Computed values

formula & space group & case & method & volume per atom [Å3/atom] & experiment \\
\hline
Al$_{3}$AuLa$_{3}$Si$_{2}$ & P$\bar{6}$2m & - & LAK & 23.2 & - \\
Al$_{2}$CuAsS$_{2}$ & I$\bar{4}$m2 & - & N12 & 19.3 & - \\
Al$_{2}$Ta & Pmmn & - & r2SCAN+rVV10 & 16.7 & - \\
AlBaP$_{2}$O$_{8}$ & P$\bar{3}$m1 & - & r2SCAN+D4 & 13.4 & - \\
CuCaSrBa$_{2}$ & P4/mmm & - & GGA-PBEsol & 45.1 & - \\
AlInSc$_{2}$N$_{4}$ & Cm & - & GGA-PBEsol & 10.8 & - \\
cristobalite-type PNO & I2$_{1}$2$_{1}$2$_{1}$ & (010) biaxial strain, ε = -1% & GGA-PBEsol & 12.4 & - \\
SnSi3 & R3m & -1.6% biaxial strain in the (0001) plane & SevenNet-l3i5 (machine-learned potential) & 23.4 & - \\
Mg$_{3}$SSe$_{2}$ & Immm & (001) biaxial strain, ε = -2% & GGA-PBEsol & 18.7 & - \\
Ti2CSi & P63/mmc & +0.5% biaxial strain in the (0001) plane & HSE & 12.8 & - \\
Al$_{2}$Ga$_{4}$ZnMgCa$_{2}$ & C222 & - & r²SCAN & 20.0 & - \\
Al$_{3}$In$_{2}$As$_{5}$ & I$\bar{4}$m2 & - & LDA & 24.2 & - \\
Al$_{2}$CuNiPt$_{2}$Ti$_{2}$ & P$\bar{4}$m2 & under uniaxial strain of -2% in the [001] direction & HSE & 14.1 & - \\
Zr$_{2}$Si$_{2}$TeSe & P4mm & (110) biaxial strain, ε = +1% & PET-OMAD-S (machine-learned potential) & 19.8 & - \\
CuW$_{2}$CS$_{2}$ & P3m1 & - & GGA-PBEsol & 14.0 & - \\
In4GaAl3Sb8 & P-4m2 & - & BLYP & 35.3 & - \\
TiAl3-type InPd$_{3}$ & I4/mmm & P = 2.5 GPa & PET-OMat-S (machine-learned potential) & 16.2 & - \\
AlAu$_{2}$Mg & P4/mmm & - & r²SCAN & 16.6 & - \\
TiGeSi$_{2}$O$_{8}$ & Immm & (001) biaxial strain, ε = -1.6% & r2SCAN+D3(BJ) & 8.5 & - \\
CsWBr$_{6}$ (cesium hexabromotungstate(V)) & R$\bar{3}$m & (0001) biaxial strain, ε = +3% & HSE & 39.5 & - \\
L12-ordered NiPt$_{3}$ & - & - & SCAN & 13.8 & - \\
Al$_{5}$Ti & Amm2 & - & GGA-PBEsol & 16.0 & - \\
W$_{3}$NbCN$_{3}$ & Pmm2 & - & HSE & 10.2 & - \\
GaAs (gallium arsenide) & P4$_{2}$/mnm & - & AM05 & 24.1 & GaAs (F-43m): volume = 22.59 Å³/atom (diffraction) \\